Computed values

Crystal, Symmetry, Theory, Remark, Result, experimental value
NaYbP2S6, P-1, vdW-DF2, -, lattice constant a 7.109 Å; lattice constant b 7.289 Å; lattice constant c 9.481 Å; cell angle α 86.89 degrees; cell angle β 86.66 degrees; cell angle γ 88.01 degrees, -
alpha-Na2MoO4, -, PBE0, -, lattice constant a 9.115 Å, a = 9.108 Å (298 K)
alpha-Na2B4O7, -, r2SCAN+D3, -, lattice constant a 6.481 Å; lattice constant b 8.540 Å; lattice constant c 10.385 Å; cell angle α 93.27 degrees; cell angle β 94.95 degrees; cell angle γ 90.47 degrees, -
wurtzite BeO, -, LDA, -, lattice constant a 2.665 Å; lattice constant c 4.329 Å, "a = 2.7, c = 4.39 Å (hexagonal)"
D022 TaAl3, -, PBEsol, -, lattice constant a 3.830 Å; lattice constant c 8.501 Å, "a = 3.842, c = 8.553 Å (D022)"
B2 HoRh, -, rVV10, -, lattice constant a 3.432 Å, a = 3.388 Å
monoclinic Cu2SnS3, -, LAK, -, lattice constant a 6.768 Å; lattice constant b 11.722 Å; lattice constant c 6.791 Å; cell angle β 109.67 degrees, "a = 6.66, b = 11.54, c = 6.66 Å (powder, XRD, on the paper's own axes)"
hcp Er, -, optB88-vdW, -, lattice constant a 3.544 Å; lattice constant c 5.494 Å, a = 3.56 Å (hexagonal)
zircon-type HoPO4, -, optB86b-vdW, -, lattice constant a 6.875 Å; lattice constant c 6.022 Å, "a = 6.877, c = 6.018 Å (xenotime, single crystal, single-crystal X-ray diffraction)"
β-KBH4, -, RPBE, -, lattice constant a 4.934 Å; lattice constant c 6.907 Å, "a = 4.684, c = 6.571 Å (low-temperature tetragonal, below 197 K)"
V6O13, C2/m, LAK, -, lattice constant a 11.976 Å; lattice constant b 3.668 Å; lattice constant c 10.262 Å; cell angle β 100.86 degrees, "a = 11.922, b = 3.68, c = 10.138 Å (on the paper's own axes)"
NbNi3, Pmmn, vdW-DF3-opt2, -, lattice constant a 4.226 Å; lattice constant b 5.079 Å; lattice constant c 4.523 Å, "a = 4.26, b = 5.116, c = 4.565 Å (diffraction, on the paper's own axes)"
Cs2Cd3Te4, Ibam, LAK, -, lattice constant a 6.914 Å; lattice constant b 13.450 Å; lattice constant c 15.949 Å, "a = 6.667, b = 13.01, c = 15.39 Å (diffraction, on the paper's own axes)"
Ga4SnS7, Pc, PBE+D3, D3 may have made this false, lattice constant a 7.280 Å; lattice constant b 6.350 Å; lattice constant c 12.426 Å; cell angle β 106.18 degrees, "a = 7.269, b = 6.361, c = 12.408 Å (293 K, X-ray diffraction, on the paper's own axes)"
Pb2V2O5(SeO3)2, P-1, r2SCAN+D3, -, lattice constant a 6.812 Å; lattice constant b 7.155 Å; lattice constant c 9.802 Å; cell angle α 96.59 degrees; cell angle β 93.36 degrees; cell angle γ 95.52 degrees, -
TmAu3, Pmmn, RPBE, -, lattice constant a 5.056 Å; lattice constant b 6.212 Å; lattice constant c 5.171 Å, "a = 5.068, b = 6.03, c = 4.93 Å (diffraction, on the paper's own axes)"
α-MoO3, -, vdW-DF-cx, -, lattice constant a 14.394 Å; lattice constant b 3.695 Å; lattice constant c 3.894 Å, "a = 13.856, b = 3.698, c = 3.962 Å (diffraction, on the paper's own axes)"
C15 YFe2, -, rVV10, -, lattice constant a 7.280 Å, a = 7.355 Å (MgCu2 type)
cubic perovskite CaTiO3, -, vdW-DF3-opt2, -, lattice constant a 3.853 Å, "a = 3.85 Å (cubic perovskite, pseudocubic)"
zircon-type ScPO4, -, PBE+D3, -, lattice constant a 6.604 Å; lattice constant c 5.811 Å, "a = 6.574, c = 5.791 Å (diffraction)"
beta-SrCN2, -, rev-vdW-DF2, -, lattice constant a 3.950 Å; lattice constant c 15.169 Å, "a = 3.973, c = 15.028 Å (293 K, diffraction)"
Ni2VGa, Fm-3m, PBE0, -, lattice constant a 5.743 Å, a = 5.806 Å (diffraction)
cubic Laves phase YAl2, -, vdW-DF3-opt2, -, lattice constant a 7.833 Å, a = 7.863 Å (powder XRD)
Ag6Mo10O33, P-1, r2SCAN+rVV10, -, lattice constant a 7.500 Å; lattice constant b 8.068 Å; lattice constant c 11.198 Å; cell angle α 83.72 degrees; cell angle β 77.23 degrees; cell angle γ 74.56 degrees, -